First-principles data

Calculations on RbYTiO4 (I4mm, tetragonal) (constrained to the RbLaTiO4 lattice) with BLYP yield a calculated band gap of 1.89 eV.

With GGA-PBEsol, we obtain for LuGaAl2O6 (Cm, monoclinic) a lattice constant a of 12.49 Å, a lattice constant b of 3.125 Å, a lattice constant c of 5.878 Å, a density of 5.849 g/cm³, a mean distance to the nearest neighbour of 1.832 Å and a β of the conventional cell of 102.4 °.

Calculations on In2Au2O3S3 (C2, monoclinic) (biaxially strained by +2% in the (100) plane) with PW91 yield a calculated smallest direct gap of 0.761 eV.

Calculations on Mn3PtN (R-3m, rhombohedral) (biaxially strained by +3% in the (10-10) plane) with GGA-PBEsol (remark: doubtful) yield an energy relative to the unstrained cell of 15.24 meV/atom.

With GGA-PBEsol, we obtain for SnPbZrTiO6 (Imm2) (-2.4% biaxial strain in the (001) plane) (remark: doubtful: the cell isn't fully relaxed) a volume of 13.5 Å³/atom.

Calculations on CdRh2O4 (Fd-3m, cubic) with GGA-PBE yield a lowest optical phonon at the zone centre (negative if imaginary) of 115.5 cm⁻¹ and a birefringence (extraordinary less ordinary index) of 0.000.

Calculations on TiSi2O6 (C2, monoclinic) (biaxially strained by +1% in the (100) plane) with GGA-PBEsol yield a hole mass (harmonic mean over directions) of 2.626 m_e, an energy relative to the unstrained cell of 0.065 meV/atom and a mean in-plane stress, positive in tension of 0.407 GPa.

Calculations on Ti6GaSb (P-6m2, hexagonal) (2.5 GPa) with r²SCAN yield a change in volume of -1.833 %.

Calculations on aluminum orthophosphate (AlPO4) (I-42m, tetragonal) with r²SCAN+D3(BJ) yield a formation energy of -2.58 eV/atom. In the lab, AlPO4 (phase not stated) shows a formation enthalpy of -1733.8 kJ/mol (single crystal, 298 K).

Calculations on Ru4GeSn (P-6, hexagonal) with GGA-PBE yield a density of states within about 0.4 eV of the Fermi level of 1.300 states/eV per atom.

With r²SCAN, we obtain for Cu6SeS5 (Cm, monoclinic) (biaxially strained by -2.4% in the (010) plane) a longest distance from Se to its first shell of neighbours of 2.349 Å and a strain normal to the (010) plane of 2.231 %.

Calculations on SnCSi6 (P-42m) (+0.75% uniaxial strain along [001]) with SevenNet-l3i5 (machine-learned potential) yield an energy relative to the unstrained cell of 0.214 meV/atom and a uniaxial stress, positive in tension of 0.486 GPa.

Calculations on Hf2Mo2C3 (R3m) (+2% biaxial strain in the (11-20) plane) with GGA-PBE yield a density of states within about 0.2 eV of the Fermi level of 0.600 states/eV per atom, an energy relative to the unstrained cell of 12.50 meV/atom and a mean in-plane stress, positive in tension of 7.757 GPa.

Calculations on Fe2AlO4 spinel (+1.5% (111) biaxial strain, out-of-plane dimension fixed) with GGA-PBEsol yield a density of states within about 0.4 eV of the Fermi level of 0.441 states/eV per atom, a spin polarisation near the Fermi level of -74.55 %, a largest spin moment on one atom of 3.833 μB, an energy relative to the unstrained cell of 5.997 meV/atom and a mean in-plane stress, positive in tension of 6.564 GPa.

With r²SCAN, we obtain for W3MoS8 (P-6m2, hexagonal) (-4.5% (0001) biaxial strain, out-of-plane dimension fixed) a calculated smallest direct gap of 2.073 eV. Experiment gives Mo0.25W0.75S2 (alloy, P63/mmc) a band gap of 2.27 eV (1 layer, 300 K, scanning tunnelling spectroscopy).

Calculations on Au2NiSn (F-43m, cubic) with GGA-PBEsol yield a volume of 16.6 Å³/atom.

With r²SCAN, we obtain for a two-dimensional crystal of HfZr3Se6S2 a calculated smallest direct gap of 0.731 eV.

With GGA-PBE, we obtain for ZrTi3Si2Ge2 (Pmm2) (at 8 GPa) a lattice constant a of 3.696 Å, a lattice constant b of 7.588 Å, a lattice constant c of 4.366 Å, a density of 5.915 g/cm³, a mean distance to the nearest neighbour of 2.626 Å and a shortest distance from Zr to its first shell of neighbours of 2.706 Å.

Calculations on Ti4AlN3 MAX phase (biaxially strained by -2% in the (0001) plane) with GFN1-xTB (tight binding) yield a volume of 10.0 Å³/atom. In experiments on unstrained Ti4AlN3 (P63/mmc), the volume is 11.33 Å³/atom (diffraction).

With PBE+D3(BJ), we obtain for InGaAl2Sb4 (P-4m2, tetragonal) (uniaxial strain ε = +2% along [110]) a calculated smallest direct gap of 0.211 eV.

With r²SCAN, we obtain for trigonal tellurium a hole mass (harmonic mean over directions) of 0.236 m_e. When Te (P3221) is measured, the hole mass is 0.19 m_e (density-of-states).

Calculations on Ti4PdPt3Sn4 (P-43m, cubic) with DFT-LDA yield a mean electron effective mass of 1.39 m_e.

Calculations on NbSeTe (P3m1, trigonal) (biaxially strained by +0.75% in the (0001) plane) with PBE+D3(BJ) yield a volume of 22.9 Å³/atom.

With GGA-PBE, we obtain for zirconium monosilicide (ZrSi) (Cmmm, orthorhombic) (remark: without LO-TO splitting) a highest zone-center phonon frequency of 320 cm-1.